Simulation summary

1. Nb6VPt (Pm-3): PET-OMat-S (machine-learned potential) bulk modulus 179 GPa
2. NaZnP (P4/nmm, tetragonal): r²SCAN formation energy -0.53 eV/atom
3. TlSbS$_{3}$ (Cmc2$_{1}$, orthorhombic): vdW-DF3-opt2 volume 24.3 Å³/atom
4. W$_{5}$Fe (P4/mmm, tetragonal): MACE-MPA-0 (machine-learned potential) formation energy 0.09 eV/atom
5. ordered Ga$_{0.25}$In$_{0.75}$As$_{0.75}$Sb$_{0.25}$ (Cm, monoclinic): TPSSh calculated band gap 0.29 eV
6. SrCa$_{2}$Te$_{3}$ (P-3m1, trigonal): DD-RSH-CAM calculated smallest direct gap 3.680 eV
7. Au2ZnSiTe4 (I-42m): HSE06 (remark: doubtful: the gap is so narrow that the bands may be inverted) hole mass (harmonic mean over directions) 0.083 m_e
8. V$_{4}$ZnGeC$_{2}$ (P-6m2, hexagonal): r²SCAN resistivity from phonons at 300 K (in the basal plane) 44.86 μΩ cm, resistivity from phonons at 300 K (along c) 125.9 μΩ cm, electron-phonon coupling constant λ 0.408, electrons' mean free path at 300 K 3.576 nm
9. Al3NAs2 (P3m1): PET-OMat-S (machine-learned potential) volume 18.8 Å³/atom
10. AgMn$_{2}$GaSe$_{4}$ (I-42m, tetragonal): r²SCAN (remark: not the ground state) hole mass (harmonic mean over directions) 0.259 m_e, largest spin moment on one atom 4.479 μB
11. beta-YAl3 (R-3m): PET-OMat-S (machine-learned potential) formation energy -0.43 eV/atom; vs experiment: YAl3 (P63/mmc): formation enthalpy = -185.6 kJ/mol (Calvet calorimetry)
12. GdY$_{3}$O$_{4}$F$_{4}$ (Cm, monoclinic): PBEsol density 5.973 g/cm³, mean distance to the nearest neighbour 2.306 Å, lattice constant a 12.79 Å, lattice constant b 3.790 Å, lattice constant c 6.564 Å, β of the conventional cell 99.83 °
13. BeMgCd$_{2}$Te$_{4}$ (Cm, monoclinic): PBEsol mean electronic relative permittivity 7.668, long-wavelength refractive index (mean over directions) 2.769
14. Cu$_{2}$ZnGeTe$_{2}$S$_{2}$ (Fmm2, orthorhombic): r²SCAN mean distance from S to its 4 nearest neighbours 2.338 Å
15. CuAl2-type Ta$_{2}$Ni: r²SCAN density of states within about 0.2 eV of the Fermi level 0.873 states/eV per atom
16. Ca$_{3}$S$_{2}$Te (P-3m1, trigonal), -0.75% biaxial strain in the (0001) plane: HSE06 calculated smallest direct gap 2.915 eV